Crystal  Symmetry  System  observed  Method  Remark  Result
spinel GeCu₂O₄  I4₁/amd, tetragonal  -  ordered moment 0.89 μB (for Cu, 2 K, neutron powder diffraction)  BEEF-vdW  not the ground state  maximum local spin moment 0.606 μB
LiUN2  I41/amd  (001) surface, 13.8 Å film  -  r2SCAN  -  maximum local spin moment 1.131 μB
O4 Sn3  P2₁/c, monoclinic  Ga_{Sn} (3-fold site), substituted fraction x = 1/12  -  r2SCAN+rVV10  doubtful: differences from other cells or methods may come from unequal k-meshes, smearings or other settings  maximum local spin moment 0.085 μB
SrMnZrN3  -  (110) film, about 9 Å thick (on the ordered crystal's own axes), with Ba for the outermost Sr  -  r2SCAN  -  maximum local spin moment 2.256 μB
orthorhombic YNiO₃ (100)  -  8.2 Å slab  -  PBEsol  -  maximum local spin moment 0.490 μB
KFeCl4  P21/c  -  -  HSE06  -  maximum local spin moment 4.039 μB
Ba4 Ir1 O6  R3̄c, rhombohedral  -  -  r2SCAN  -  maximum local spin moment 0.511 μB
Cu2 Mn1 Ni1 (100)  I4̄m2, tetragonal  5.4 Å slab  -  HSE06  -  maximum local spin moment 4.402 μB
Bi2 Fe1 O6  P4₂/mnm, tetragonal  -  -  HISS  -  maximum local spin moment 2.152 μB
Al1 Mn1 Te4  P2/m, monoclinic  atomically thin sheet, 1-layer  -  HSE06  -  maximum local spin moment 3.797 μB
Np1 O1 S1  P4/nmm, tetragonal  -  -  PBEsol+SOC  -  maximum local spin moment 2.765 μB; maximum magnitude of the site-projected orbital moment 2.925 μB
Cl6 In1 Ti1 Tl2  R3̄, rhombohedral  -  -  MS-PBEl  -  maximum local spin moment 0.922 μB
Br3 Cs1 Mn1 (101̄0)  P6₃/mmc, hexagonal  19.6 Å slab  -  PBEsol  not the ground state  maximum local spin moment 4.457 μB
Mn2GeI6  -  sheet  -  r2SCAN  -  maximum local spin moment 4.645 μB
Gd1 I1 S1  Pmmn, orthorhombic  atomically thin sheet, 2-layer-thick film  -  rVV10+SOC  -  maximum local spin moment 6.718 μB; maximum magnitude of the site-projected orbital moment 0.035 μB
Ni5 O8 (100)  C2/m, monoclinic  9.0 Å slab  -  HSE06  not the ground state  maximum local spin moment 1.704 μB
Gd2 O3  -  (0001)-cut slab, slab thickness of about 12 Å  -  HSEsol  -  maximum local spin moment 6.854 μB
Nb3 Re1 Se8  Cm, monoclinic  atomically thin sheet, 1-layer  -  HSEsol  -  maximum local spin moment 0.671 μB
Sc2V2O7  C2/m  (010) surface, 8.9 Å film  -  r2SCAN+D3(BJ)  -  maximum local spin moment 0.819 μB
Np1 O5 Se1  P2₁/m, monoclinic  atomically thin sheet, 1-layer  -  rVV10+U  -  maximum local spin moment 0.788 μB
elpasolite Rb₂NaCrF₆ (110)  -  5.9 Å slab  -  r2SCAN  -  maximum local spin moment 2.501 μB
Sr2FeAuO6  R-3  -  -  r2SCAN+rVV10  not the ground state  maximum local spin moment 3.813 μB
double perovskite Ba₂MoNiO₆  -  Ni_{Mo}×, cell size N_atoms = 40  -  r2SCAN+rVV10  not the ground state  maximum local spin moment 1.746 μB
O6 Si2 V1 (001)  C2/c, monoclinic  7.5 Å slab  -  HSE06  -  maximum local spin moment 1.637 μB